BeO3Pd (R-3c, #167) by HSE -> calculated least direct gap 1.66 eV
alpha-GeTe by HSE -> calculated least direct gap 1.06 eV, density 6.00 g/cm³ [experiment: density = 6.19 g/cm³ (rhombohedral)]
BaGa2KN2NaO2 (P2/m, #10) by r²SCAN -> calculated least direct gap 1.99 eV
MgSnSb2 (I-42d) by HSE06+D3 -> calculated least direct gap 1.25 eV, density 4.88 g/cm³, energy above competing phases 83 meV/atom
scheelite-type YVO4 (I41/a) by HSE -> calculated least direct gap 4.40 eV, calculated band gap with spin-orbit coupling 4.40 eV [experiment: YVO4 (I41/amd): band gap = 3.7 eV (phosphor host, Eu activated); YVO4 (zircon, I41/amd): band gap = 3.8 eV (single crystal, optical absorption and reflectance)]
SiTe2 (Ibam, #72) by HSE -> calculated least direct gap 1.51 eV, density 3.87 g/cm³, energy above competing phases 15 meV/atom [experiment: SiTe2 (phase not stated): density = 4.39 g/cm³]
AsScTe3 (C2/m, #12) by HSE -> calculated least direct gap 0.64 eV
AgCuLi4Sb2 (P-4m2, #115) by HSE -> calculated least direct gap 1.14 eV